- SrCaTi2O6 (I-42m), uniaxially strained by -1% along [110]: rigid-ion Morse (force field) average volume per atom 11.7 Å^3/atom
- InGaAlAs3 (Cm): LDA average volume per atom 23.9 Å^3/atom
- hexagonal close-packed rhenium: r²SCAN average volume per atom 14.7 Å^3/atom; vs lab value: volume = 14.71 Å³/atom (diffraction)
- Sn5S4Se (Immm): PBE average volume per atom 25.6 Å^3/atom
- Pt4PdNi3Si8 (Pm), -0.8% biaxial strain in the (001) plane: LDA average volume per atom 13.4 Å^3/atom
- W3MoS8 (P-6m2), at 3 GPa: GFN1-xTB (tight binding) average volume per atom 16.4 Å^3/atom
- ScNiSn (Pnma): PBE average volume per atom 18.2 Å^3/atom; vs lab value: volume = 18.03 Å³/atom (diffraction)
- MoSnS2Se2 (P-6m2), at 6 GPa: PBE+D3(BJ) average volume per atom 18.8 Å^3/atom
- Cd2STe (R-3m): PET-OMAD-S (machine-learned potential) average volume per atom 23.2 Å^3/atom
- GeNbCSn (Pmm2), at 4.5 GPa: rev-vdW-DF2 average volume per atom 19.5 Å^3/atom
- barium manganese arsenide (I4/mmm), alternating spin-up and spin-down (100) planes: PBE average volume per atom 22.5 Å^3/atom
- Co2Ni3Si10 (C2/m), (001) in-plane biaxial strain of -2%: PET-OMat-S (machine-learned potential) average volume per atom 12.8 Å^3/atom
- Co3Pt2Cu3Al8 (Pmm2), (001) in-plane biaxial strain of +1.2%: SevenNet-0 (machine-learned potential) average volume per atom 13.1 Å^3/atom
- Fe5Co4Ni (R-3m), (0001) in-plane biaxial strain of +0.75%: MACE-MPA-0 (machine-learned potential) average volume per atom 11.8 Å^3/atom
- Sn (Fm-3m): PBE+D3(BJ) average volume per atom 27.4 Å^3/atom; vs lab value: Sn (I41/amd): volume = 27.05 Å³/atom (diffraction)
- GdCo9Cd2 (R-3m): PBE+U average volume per atom 13.9 Å^3/atom
- MgZnO2 (Pmn21), -1% biaxial strain in the (001) plane: PET-OMAD-S (machine-learned potential) average volume per atom 11.7 Å^3/atom
- Hf2CN (P4/mmm): PET-MAD-S 1.6 (machine-learned potential) average volume per atom 12.1 Å^3/atom
- Cd2SiMoO7 (Cm), uniaxially strained by -1% along [010]: MACE-MPA-0 (machine-learned potential) average volume per atom 14.3 Å^3/atom
- NbW2MoSi8 (P2/m), (010) in-plane biaxial strain of -0.5%: PET-OMAD-S (machine-learned potential) average volume per atom 13.5 Å^3/atom
- MoSTe (R3m), -1% uniaxial strain along [1-100]: rVV10 average volume per atom 21.8 Å^3/atom
- δ2-molybdenum mononitride, uniaxially strained by +1.2% along [0001]: LDA average volume per atom 9.8 Å^3/atom; vs lab value: unstrained MoN (P63mc): volume = 10.01 Å³/atom (diffraction)
- CdZnPb (P-6m2), at 8 GPa: PBEsol average volume per atom 20.3 Å^3/atom
- Li8MnZnSi3 (R3c): PBE average volume per atom 14.6 Å^3/atom
- FeCrF5 (P-1): PBE+U average volume per atom 13.6 Å^3/atom
- ZrWO5 (Pmm2), at 5 GPa: PBE average volume per atom 13.1 Å^3/atom
- anti-Ruddlesden-Popper Ba4Sb2O (I4/mmm): SevenNet-l3i5 (machine-learned potential) average volume per atom 37.5 Å^3/atom; vs lab value: volume = 33.55 Å³/atom (diffraction)
- Cs2PbSnCl6 (P4/m): PBE average volume per atom 36.2 Å^3/atom
- Li2SrHfGe2 (P-62m), uniaxially strained by -3.6% along [11-20]: PBE average volume per atom 20.1 Å^3/atom
- InGa3N3As (Amm2): MACE-MPA-0 (machine-learned potential) average volume per atom 15.3 Å^3/atom
- FeNiSi2 (P2_1), (001) in-plane biaxial strain of -1.5%: LDA average volume per atom 10.3 Å^3/atom
- CuPt-ordered In2AsSb: LDA average volume per atom 30.7 Å^3/atom